Computed values

Q: What does MACE-MPA-0 (machine-learned potential) give for hexagonal tungsten aluminum nitride (WAl3N4) (P-6m2) (remark: without LO-TO splitting)?
A: The highest zone-center phonon frequency is 713 cm-1.

Q: What does DFT-LDA give for Ge2Si (Fm-3m) (remark: without LO-TO splitting)?
A: The highest zone-center phonon frequency is 234 cm-1.

Q: What does PET-MAD-S 1.6+D3(BJ) (machine-learned potential) give for orthorhombic PbSi2C3 (Imm2) (+2.4% uniaxial deformation along [010], cell otherwise fixed) (remark: without LO-TO splitting)?
A: The highest zone-center phonon frequency is 807 cm-1.

Task: estimate the GGA-PBEsol result for hexagonal close-packed tantalum (remark: without LO-TO splitting).
Answer: highest zone-center phonon frequency 192 cm-1

In experiments on unstrained PbTiO3 (tetragonal, P4mm), the highest zone-centre phonon is 794 cm⁻¹ (single crystal, A1(LO3) mode, Raman).
Q: What does GGA-PBEsol give for tetragonal PbTiO3 (P4mm) (+1.5% biaxial strain in the (100) plane, other dimensions held) (remark: without LO-TO splitting)?
A: The highest zone-center phonon frequency is 681 cm-1.

Task: estimate the GGA-PBEsol result for Ga4P3As (Amm2) (+2.25% uniaxial strain along [100]) (remark: without LO-TO splitting).
Answer: highest zone-center phonon frequency 354 cm-1

Q: What does revPBE give for trigonal gallium aluminum nitride (GaAlN2) (P3m1) (remark: without LO-TO splitting)?
A: The highest zone-center phonon frequency is 688 cm-1.

Task: estimate the PET-OMat-S (machine-learned potential) result for hexagonal intermetallic BaAgBi (P63/mmc) (under an applied pressure of 0.5 GPa) (remark: without LO-TO splitting).
Answer: highest zone-center phonon frequency 117 cm-1

Task: estimate the GGA-PBEsol result for rhombohedral magnesium germanium nitride (MgGeN2) (R3m) (-0.8% (0001) biaxial strain) (remark: without LO-TO splitting).
Answer: highest zone-center phonon frequency 829 cm-1

Q: What does DFT-LDA give for a two-dimensional crystal of GeSSe (uniaxial ΔL/L0 = +2.4% along the in-plane direction orthogonal to a shortest lattice vector) (remark: without LO-TO splitting)?
A: The highest zone-center phonon frequency is 368 cm-1.

Q: What does GGA-PBEsol give for tetragonal barium titanium tin oxide (BaTi2SnO6) (P4/mmm) (remark: without LO-TO splitting)?
A: The highest zone-center phonon frequency is 741 cm-1.

Q: What does MACE-MPA-0 (machine-learned potential) give for tetragonal YSiGeNbO8 (I-4m2) (remark: without LO-TO splitting)?
A: The highest zone-center phonon frequency is 981 cm-1.

In experiments on unstrained GaN (P63mc), the highest zone-centre phonon is 692 cm⁻¹ (300 K, inelastic x-ray scattering).
Q: What does optB88-vdW give for wurtzite GaN (P63mc) (+1.2% uniaxial strain along [1-100]) (remark: without LO-TO splitting)?
A: The highest zone-center phonon frequency is 651 cm-1.

Q: What does PBE+D3(BJ) give for 1T-PtSe2 (P-3m1) (-4.5% biaxial strain in the (0001) plane, other dimensions held) (remark: without LO-TO splitting)?
A: The highest zone-center phonon frequency is 234 cm-1.

Task: estimate the GGA-PBE result for tetragonal tin silicide (SnSi9) (I-4) (remark: without LO-TO splitting).
Answer: highest zone-center phonon frequency 488 cm-1

Task: estimate the MACE-MPA-0 (machine-learned potential) result for hexagonal chromium titanium nitride (CrTiN2) (P63/mmc) (remark: without LO-TO splitting).
Answer: highest zone-center phonon frequency 459 cm-1